Computed values

formula, symmetry, case, method, remark, result, measured
Zn₇HgSe₄S₄, "Pm, No. 6", (001)-plane biaxial strain: +2%, PBE, -, conduction-band effective mass 0.10 m₀, -
AlAgCu, "Pmmm, No. 47", -, PBE, -, volume 18 Å^3/atom, -
TaWS3Se, P3m1, -, LDA, -, volume 18 Å^3/atom, -
AlP, R-3m, -, PET-OMat-S (machine-learned potential), -, volume 21 Å^3/atom, -
CdCl2-type CoCl2, R-3m, -, HSE06, -, calculated E_gap 4.2 eV, "optical gap = 3.35 eV (single crystal, charge-transfer absorption edge)"
Pb2SnTiO6, R3m, -, LDA, doubtful: it includes the strain energy of another functional's geometry, total energy with respect to the P21/c structure -0.12 meV/atom, -
zinc-blende gallium antimonide, -, -, HSE06+D3(BJ)-ATM+SOC, -, calculated lowest direct bandgap 0.665 eV, band gap = 0.68 eV (300 K)
barium nickel fluoride, "Cmc2₁, No. 36", +0.75% strain applied along the [100] axis, LAK, -, maximum local spin moment 1.784 Bohr magnetons, "BaNiF4 (Cmc21): ordered moment = 2 μB (for Ni, roughly, at 4.2 K, by neutron diffraction, on a powder)"
PtPdSi, "P6̄2m, No. 189", -, PBEsol, -, DOS near E_F (about ±0.2 eV) 0.173 states/eV per atom, -
BeZnS2, R3m, +2% biaxial strain in the (0001) plane, PBEsol, -, volume 17 Å^3/atom, -
alpha-quartz GeO2, P3221, -, LDA, doubtful, total energy with respect to the Fd3̄m structure -150.5 meV/atom, -
Mo₂Se₃Te, "P3m1, No. 156", -, LDA, -, conduction-band effective mass 0.62 m₀, -